First-principles data

Ba15SrTe8O40 [P1]; r²SCANh; formation enthalpy -2.26 eV per atom
monoclinic Y2Te4O11 [C2/c]; the study of doping limits (r²SCAN, against HSE06's band edges); n-type doping limit below the conduction band minimum 1.65 eV; p-type pinning level E_pin − E_VBM 1.27 eV
Li3Rh2Ga [Fddd]; DFT (r2SCAN); average volume per atom 13.1 Å3/atom
monoclinic CsMo3O9 [C2/m]; DFT (r2SCAN); G 25 GPa; elastic modulus (E) 62 GPa
orthorhombic SrPb2Cl6 [Pnma]; DFT (r2SCAN); average volume per atom 26.4 Å3/atom
Ti2NbSi2 [P4/mbm]; r²SCAN+rVV10; equilibrium crystal shape (ECS) elongation 1; flatness of the Wulff construction 1.06; relative area of the most exposed facet family in the Wulff construction 49 %; weighted surface energy of the Wulff shape 2.565 J m-2; E_f of a 5 nm nanoparticle -0.507 eV per atom; Wulff crystal sphericity 0.96
rhombohedral GdBiSe3 [R3m]; DFT (r2SCAN); G 15 GPa; elastic modulus (E) 36 GPa
orthorhombic ZnGa2GeN4 (110) surface [Pmn21]; DD-RSH-CAM, as a correction to r²SCAN+rVV10; ionisation energy (DD-RSH-CAM) 6.81 eV; DD-RSH-CAM electron affinity 2.90 eV
luzonite Cu3AsS4; hybrid DFT (HSE06); computed direct gap Eg^dir 0.87 eV; computed band gap in the presence of spin-orbit coupling 0.72 eV [expt.: band gap 1.2 eV]
tetragonal Cu8Si [I4/mmm], F interstitial; DFT (r2SCAN); relaxation volume of one F interstitial 16.0 Å³; ΔM_tot of the cell on adding one F atom 0.00 μB
tetragonal AgHg2BSe4 [I-4]; r²SCAN+rVV10; mass density 7.31 g/cc; decomposition energy ΔEd (compound minus competing phases) 49 meV atom⁻¹; cohesive energy Ec 2.88 eV per atom
Sc5Si3 [P63/mcm]; DFT (r2SCAN); formation enthalpy -0.81 eV per atom [expt.: formation enthalpy -719.1 kJ/mol, or -0.9316 eV/atom (solute-solvent drop calorimetry at 1473 K)]
monoclinic Fe3Pd4 [C2/m]; DFT (r2SCAN); average volume per atom 13.9 Å3/atom
triclinic Zr42Ru14O14N [P1], spin-restricted; DFT (r2SCAN); formation enthalpy -1.44 eV per atom
Ti2V3C4 [C2/m], interstitial F; DFT (r2SCAN); Eb of one added F atom 3.44 eV; relaxation volume of one F interstitial 5.2 Å³; ΔM_tot of the cell on adding one F atom 0.00 μB
orthorhombic CaMgSi [Pnma]; DFT (PBEsol); net magnetization 0.00 μB per atom